First-principles data

crystal; symmetry; method; remark; result; measured
monoclinic RbHoP2O7; P2_1/c; HSE06; 4f levels left out; computed smallest valence-to-conduction band separation at the same k-point 7.07 eV; -
NbVO5; Pnma; HSE06; -; computed smallest valence-to-conduction band separation at the same k-point 3.31 eV; -
monoclinic Ba5Si8O21; C2/c; HSE06; -; computed smallest valence-to-conduction band separation at the same k-point 6.30 eV; -
orthorhombic Ba2As2S5; Pca2_1; HSE06; -; "computed smallest valence-to-conduction band separation at the same k-point 2.01 eV; computed SOC-corrected band gap 2.00 eV"; band gap 2.02 eV (powder, diffuse reflectance)
MgP4O6Cl10; P-1; HSE06; -; computed smallest valence-to-conduction band separation at the same k-point 5.49 eV; -
Mg2MnF6; P-31m; r2SCAN+U; -; computed smallest valence-to-conduction band separation at the same k-point 5.05 eV; -
monoclinic NaHoO2; C2/c; HSE06; 4f levels left out; computed smallest valence-to-conduction band separation at the same k-point 5.95 eV; -
trigonal Tm2O2S; P-3m1; HSE06; 4f levels left out; "computed smallest valence-to-conduction band separation at the same k-point 4.25 eV; computed SOC-corrected band gap 4.08 eV"; -